First-principles data

[PBEsol] Hf-Ti-V-Mn compound HfTiV4Mn6 (space group I4/mmm): volume = 12.2 Å³/atom
[vdW-DF3-opt1] HgZn3S2Te2 (space group R3m): volume = 25.1 Å³/atom
[PET-OMat-S (machine-learned potential)] Pd-Li-Cd compound Pd2LiCd5 (space group Cmmm): volume = 18.6 Å³/atom
[HSE06] InAl3N2P2 (space group P3m1): volume = 16.4 Å³/atom
[TM] Ir-Ga-Al compound Ir3Ga2Al (space group P4/mmm), biaxial ε∥ = -0.75%, (001) plane: volume = 13.6 Å³/atom
[PBEsol] CuAu-I ordered InGaAs2 (space group P-4m2), +2% uniaxial strain along [001]: volume = 25.6 Å³/atom
[PET-OMat-S (machine-learned potential)] V-Fe-Ru compound V5FeRu2 (space group Cmmm): volume = 13.1 Å³/atom
[OFR2] sodium zirconium sulfide (NaZrS2) (space group R-3m): volume = 19.3 Å³/atom
[r²SCAN] potassium lithium zinc telluride (KLiZnTe2) (space group I-4m2): volume = 28.7 Å³/atom
[GFN1-xTB (tight binding)] gallium nitride (GaN) (space group P42/mnm), 12 GPa: volume = 12.2 Å³/atom; vs lab value: GaN (P63mc) at ambient pressure: volume 11.52 Å³/atom (diffraction)
[r²SCAN] hafnium zirconium nitride (Hf2ZrN) (space group Immm): volume = 17.7 Å³/atom
[PET-OMat-S (machine-learned potential)] AlB3N4 (space group P-43m), 8 GPa: volume = 6.9 Å³/atom
[MACE-MPA-0 (machine-learned potential)] LiIrBiAsO6 (space group R3): volume = 12.7 Å³/atom
[PBEsol] zirconium nickel silicide (ZrNi2Si2) (space group I4/mmm), under uniaxial strain of -0.75% in the [001] direction: volume = 13.4 Å³/atom; vs lab value: unstrained ZrNi2Si2 (I4/mmm): volume 13.61 Å³/atom (diffraction)
[PBEsol] Ga4NPAs2 (space group P-42m): volume = 18.7 Å³/atom
[HSE03] Pd-Ni-Au-In compound PdNiAuIn (space group Pmmm): volume = 15.6 Å³/atom
[PET-OMat-S (machine-learned potential)] La-Ti-Co compound LaTi2Co2 (space group Fmmm): volume = 17.9 Å³/atom
[r²SCAN] VW3CN3 (space group P-6m2): volume = 9.8 Å³/atom
[vdW-DF3-opt1] MgHg4S3Te2 (space group I-4m2): volume = 29.0 Å³/atom
[HSEsol+SOC] Ag-Cu compound Ag3Cu (space group P63/mmc): volume = 15.7 Å³/atom
[HSE12+SOC] half-Heusler MgCuSb (space group F-43m): volume = 19.9 Å³/atom; vs lab value: volume 19.55 Å³/atom (diffraction)
[r2SCAN+D3(BJ)] Mn2F3I (space group Cm) (remark: not the ground state): volume = 21.5 Å³/atom
[PBEsol] Sn5SeTe4 (space group R-3m): volume = 30.1 Å³/atom
[PET-OMAD-S (machine-learned potential)] In2Al2NP3 (space group Amm2): volume = 19.9 Å³/atom